{"formula": "yttrium indium copper oxide (YInCu2O4)", "sg": "R-3m, no. 166", "case": "(1,1) superlattice", "xc": "PBEsol+U", "effective mass of electrons [m_e]": 0.42}
{"formula": "stannite copper cadmium germanium selenide", "sg": "I-42m, no. 121", "experiment": "band gap 1.2 eV (tetragonal stannite, single crystal, 300 K, optical absorption)", "xc": "HSE12", "calculated minimum direct band gap [eV]": 1.202}
{"formula": "YCu4Ga2 intermetallic", "sg": "I4/mmm, no. 139", "xc": "LDA", "remark": "doubtful: it includes the strain energy of another functional's geometry", "heat of formation [eV/atom]": -0.29}
{"formula": "AlGaCO", "sg": "Pmm2, no. 25", "xc": "HSE06", "cell volume per atom [Å^3/atom]": 11.6}
{"formula": "IrPt2Pd intermetallic", "sg": "P4/mmm, no. 123", "xc": "r²SCAN+rVV10", "cell volume per atom [Å^3/atom]": 14.7}
{"formula": "TiCu2Al intermetallic", "sg": "P4/mmm, no. 123", "xc": "LDA", "N(E) within ~0.2 eV of EF [states/eV per atom]": 0.815, "average vF [10⁵ m/s]": 3.257}
{"formula": "HfW3B4", "sg": "Pmm2", "xc": "PET-OMAD-S (machine-learned potential)", "remark": "without LO-TO splitting", "highest Γ-point phonon frequency [cm^-1]": 653}
{"formula": "silver sulfide (Ag2S3)", "sg": "Fdd2, no. 43", "xc": "HSE06", "remark": "doubtful: it relaxed to a cell whose proportions differ from the given one's by over 8%", "calculated minimum direct band gap [eV]": 2.203}
{"formula": "wurtzite zinc telluride", "experiment": "volume 27.59 Å³/atom (diffraction)", "xc": "r2SCAN", "cell volume per atom [Å^3/atom]": 28.6}
{"formula": "Hf2Pd3Ag intermetallic", "sg": "P4mm, no. 99", "xc": "BEEF-vdW", "cell volume per atom [Å^3/atom]": 17.8}
{"formula": "CrNi2Ag intermetallic", "sg": "P4/mmm, no. 123", "case": "under 10 GPa", "xc": "r2SCAN", "lowest optical-branch frequency at the BZ center (negative for an imaginary mode) [cm^-1]": 114.8}
{"formula": "magnesium dichloride", "sg": "P63mc, no. 186", "experiment": "MgCl2 (R-3m): band gap 9.2 eV", "xc": "HSE06+D3(BJ)", "calculated minimum direct band gap [eV]": 7.073}
{"formula": "silyl bromide", "sg": "Cmc21, no. 36", "xc": "HSE06+D3", "lowest optical-branch frequency at the BZ center (negative for an imaginary mode) [cm^-1]": 35.74}
{"formula": "lanthanum gallium oxide (LaGa3O6)", "sg": "Pc, no. 7", "xc": "HSE06", "calculated E_gap [eV]": 3.96}
{"formula": "Cd5S2Se3", "sg": "R-3m", "xc": "r²SCAN+SOC", "remark": "doubtful: it includes the strain energy of another functional's geometry", "heat of formation [eV/atom]": -0.68}
{"formula": "GaAl2B2As5", "sg": "R3m, no. 160", "xc": "LDA", "cell volume per atom [Å^3/atom]": 18.7}
{"formula": "Zn4NiAu", "sg": "P4/mmm", "xc": "r2SCAN", "lowest optical-branch frequency at the BZ center (negative for an imaginary mode) [cm^-1]": 73.53}
{"formula": "In2Ga3As4Sb", "sg": "Cm, no. 8", "xc": "HSE06", "calculated E_gap [eV]": 0.60}
{"formula": "VCrC", "sg": "P3m1", "xc": "r2SCAN", "remark": "doubtful: the cells may be in different spin or electronic states, so their differences needn't come from the stated change", "average nearest-neighbor distance [Å]": 1.971}
{"formula": "nickel copper telluride (NiCuTe)", "sg": "F-43m, no. 216", "case": "under biaxial strain of -3% in the (001) plane", "xc": "r²SCAN+SOC", "calculated E_gap [eV]": 0.00}
{"formula": "titanium lithium antimonide (Ti2LiSb3)", "sg": "P-4m2, no. 115", "xc": "PBEsol", "calculated E_gap [eV]": 0.00}
{"formula": "NbRu2 intermetallic", "sg": "Fd-3m, no. 227", "xc": "optB86b-vdW", "N(E) within ~0.2 eV of EF [states/eV per atom]": 1.238}
{"formula": "PbTiO3", "sg": "P21/m", "experiment": "PbTiO3 (P4mm): Young's modulus 81 GPa (298 K); PbTiO3 (perovskite, P4mm): Poisson's ratio 0.2 (ceramic, approximate)", "xc": "r2SCAN", "GH [GPa]": 35.05, "Hill-averaged Young's modulus [GPa]": 86.39, "νH": 0.232, "polycrystalline longitudinal sound velocity [km/s]": 3.912, "speed of sound (shear waves, polycrystal) [km/s]": 2.310}
{"formula": "magnesium mercury oxide (MgHgO2)", "sg": "R-3m, no. 166", "xc": "LAK", "cell volume per atom [Å^3/atom]": 13.8}
{"formula": "Mo2Ru3Al intermetallic", "sg": "P4/mmm, no. 123", "xc": "mBEEF", "cell volume per atom [Å^3/atom]": 13.9}
{"formula": "lanthanum zirconium silicide (LaZrSi)", "sg": "P4/nmm, no. 129", "xc": "PET-OMAD-S (machine-learned potential)", "bulk modulus B [GPa]": 68}
{"formula": "RhPt2Zn", "sg": "Cmmm", "xc": "r²SCAN+SOC", "heat of formation [eV/atom]": -0.33}
{"formula": "tantalum hafnium molybdenum sulfide (TaHfMoS6)", "sg": "P3m1, no. 156", "case": "with the lattice vectors of TaTiMoS6", "xc": "r²SCAN+D3(BJ)", "lowest optical-branch frequency at the BZ center (negative for an imaginary mode) [cm^-1]": 20.60}
{"formula": "potassium sodium telluride (KNaTe)", "sg": "P-62m, no. 189", "xc": "PBE0-1/3+SOC", "calculated E_gap [eV]": 3.47}
{"formula": "InAl2GaP4", "sg": "Pmm2", "xc": "r2SCAN", "static k value": 10.7}
{"formula": "alpha-magnesium sesquicarbide", "experiment": "a = 5.279 Å (powder X-ray diffraction, on the paper's own axes), density 2.204 g/cm³ (X-ray)", "xc": "r2SCAN", "unit-cell edge length a [Å]": 5.263, "unit cell dimension b [Å]": 6.402, "c-axis length [Å]": 3.718, "ρ_calc [g/cm³]": 2.244, "average nearest-neighbor distance [Å]": 1.671, "min. C–1NN distance [Å]": 1.323}
{"formula": "Pt5SiP", "sg": "P4/mmm, no. 123", "xc": "HSE06", "heat of formation [eV/atom]": -0.48}